CaAuSb (P6$_3$mc, no. 186); HSE; C$_{33}$ 33.73 GPa; C$_{44}$ 28.50 GPa; Poisson's ratio (Voigt–Reuss–Hill average) 0.243; v$_L$ (polycrystal) 3.278 km s⁻¹; transverse sound velocity v$_t$ of the polycrystalline aggregate 1.910 km s⁻¹; Debye characteristic temperature from elastic data 215.3 K
Na$_2$ZnSiTe$_4$ (I$\bar{4}$, no. 82); GGA-PBEsol; ε$_s$ 11.3
Ti$_2$NbIn (Fm$\bar{3}$m, no. 225); r2SCAN+D3(BJ); volume per atom 17.6 Å3/atom
SrPdH$_6$ (R$\bar{3}$m, no. 166), -2.25% uniaxial strain along [0001]; OFR2; volume per atom 9.9 Å3/atom
SrPdTe (P$\bar{6}$m2, no. 187); PET-MAD-S 1.6 (machine-learned potential); ΔE$_f$ -1.32 eV atom⁻¹
ZrTa$_2$Rh$_9$ (P$\bar{3}$m1, no. 164); mBEEF; calculated E$_{gap}$ 0.00 eV
W$_2$PtAg (Amm2, no. 38); HSE; calculated E$_{gap}$ 0.00 eV
Be$_2$Cl$_3$I (Cm, no. 8); PET-MAD-S 1.6+D3(BJ) (machine-learned potential); VRH shear modulus G 6.23 GPa; Young's modulus (Voigt–Reuss–Hill average) 15.77 GPa; Poisson's ratio (Voigt–Reuss–Hill average) 0.266
HgCd$_3$Te$_4$ (Amm2, no. 38); LDA; lowest Γ-point phonon frequency excluding acoustic modes (imaginary reported as negative) 21.45 cm-1
SiGe3S4Se4 (P1); r²SCAN (remark: doubtful); hole conductivity effective mass (directional harmonic mean) 0.948 mₑ
CsScCdI$_6$ (P312, no. 149); GGA-PBEsol; VRH shear modulus G 3.92 GPa; Young's modulus (Voigt–Reuss–Hill average) 10.50 GPa; C$_{11}$ 19.96 GPa; C$_{12}$ 9.23 GPa; C$_{13}$ 8.26 GPa
ScZrRhCu (F-43m), at 6 GPa; GGA-PBEsol; lowest Γ-point phonon frequency excluding acoustic modes (imaginary reported as negative) 103.3 cm-1
InB3Sb4 (P-4m2); HSE (remark: doubtful: it includes the strain energy of another functional's geometry); ΔE$_f$ 0.37 eV atom⁻¹
tetragonal Fe$_2$B (I4/mcm, no. 140); r2SCAN+rVV10; electronic density of states near the Fermi level (within about 0.2 eV) 0.468 states/eV per atom; spin polarization ratio near the Fermi energy -51.49 %; maximum spin magnetic moment on a single atom 2.483 Bohr magnetons [experimental value: ordered moment 1.9 μB (tetragonal CuAl2-type, for Fe)]
Al4Sn (I4/m); LDA (VWN); electronic density of states near the Fermi level (within about 0.2 eV) 0.431 states/eV per atom
Ta$_6$AgPd$_3$ (Amm2, no. 38), on the lattice of Ta6AgAu3; GGA-PBEsol; electronic density of states near the Fermi level (within about 0.2 eV) 0.677 states/eV per atom
WMoRu$_2$ (I4/mmm, no. 139); GGA-PBEsol; bulk resistivity at room temperature 13.3 μΩ·cm
Cs3AgTe (P63/m); GGA-PBEsol (remark: without LO-TO splitting); highest-frequency Γ mode without LO–TO splitting 156 cm-1
LaWO$_4$ (Cmmm, no. 65), on the lattice of ScWO4; HSE; calculated E$_{gap}$ 0.00 eV
InZn (Fd$\bar{3}$m, no. 227); HISS+SOC; electronic density of states near the Fermi level (within about 0.2 eV) 0.299 states/eV per atom
LaLuScCd$_3$ (I4/mmm, no. 139); N12; electronic density of states near the Fermi level (within about 0.4 eV) 1.012 states/eV per atom
CuAu2In4 (R-3m); GGA-PBEsol (remark: without LO-TO splitting); highest-frequency Γ mode without LO–TO splitting 218 cm-1
PdNiGe (P4/nmm), -1.5% biaxial strain in the (110) plane; GGA-PBEsol; electronic density of states near the Fermi level (within about 0.2 eV) 0.166 states/eV per atom; E$_{strained}$ − E$_{unstrained}$ 6.591 meV/atom; average in-plane stress (σ$_{xx}$ + σ$_{yy}$)/2 (tensile > 0) -5.425 GPa
Ta$_5$NbRh$_2$ (P$\bar{4}$m2, no. 115); GGA-PBEsol; C$_{33}$ 466.6 GPa; C$_{44}$ 82.73 GPa; Poisson's ratio (Voigt–Reuss–Hill average) 0.298; v$_L$ (polycrystal) 5.078 km s⁻¹; transverse sound velocity v$_t$ of the polycrystalline aggregate 2.725 km s⁻¹; Debye characteristic temperature from elastic data 354.6 K
Ti$_2$ZrNi (P4/mmm, no. 123); r²SCAN; electronic density of states near the Fermi level (within about 0.2 eV) 0.933 states/eV per atom; average Fermi velocity 2.818 10⁵ m/s; orientationally averaged unscreened plasma frequency 3.768 eV; ħω_p,ab 3.904 eV; intraband plasma energy for polarisation parallel to the c axis 3.479 eV; directionally averaged resistivity–mean free path product 11.96 10⁻¹⁶ Ω m²
BaHfBi$_2$ (R$\bar{3}$m, no. 166); HSE; ΔE$_f$ -0.66 eV atom⁻¹
BaSrGa$_2$ (P4/mmm, no. 123); rSCAN; calculated E$_{gap}$ 0.00 eV
HfAuSn (F$\bar{4}$3m, no. 216); vdW-DF3-opt1; electronic density of states near the Fermi level (within about 0.2 eV) 0.713 states/eV per atom; average Fermi velocity 4.316 10⁵ m/s
Mg$_3$Y (Pm$\bar{3}$m, no. 221); optB88-vdW; electronic density of states near the Fermi level (within about 0.2 eV) 0.919 states/eV per atom; average Fermi velocity 4.414 10⁵ m/s
K$_2$Li$_2$SeTe (P4mm, no. 99), -1.2% uniaxial strain along [110]; HSE (remark: without LO-TO splitting); highest-frequency Γ mode without LO–TO splitting 353 cm-1
MgSbS$_2$Br (C2/m, no. 12); GGA-PBEsol; lowest Γ-point phonon frequency excluding acoustic modes (imaginary reported as negative) 45.77 cm-1; orientationally averaged electronic relative permittivity ε$_r$,∞ 7.544; long-wavelength refractive index n$_∞$ averaged over polarisation directions 2.747
InSe (Pnnm, no. 58); r2SCAN+D4; volume per atom 26.8 Å3/atom